Q: What does DFT (PBEsol) give for LiCrSe2 (R-3m)?
A: The GH is 33.14 GPa, the E_Hill is 82.95 GPa, the elastic constant C11 is 122.7 GPa, the elastic constant C12 is 34.87 GPa, the elastic constant C13 is 31.23 GPa and the elastic constant C33 is 75.00 GPa.

Q: What does MS-PBEl give for HfWSi2C4 (P3m1) (P3m1 atomic arrangement with 10% mixed pairs)?
A: The formation energy per atom is 0.12 eV atom⁻¹.

Q: What does HSEsol give for MoWC2 (P-6m2)?
A: The bulk modulus B is 423 GPa.
Measurements on Mo0.5W0.5C (alloy, P-6m2) find a bulk modulus of 399.9 GPa (in situ high-pressure XRD).

Task: estimate the HSEsol result for Ba3Mn2O3S4 (P6_3) (fixed Ba3V2O3S4 cell).
Answer: maximum local spin moment 4.055 Bohr magnetons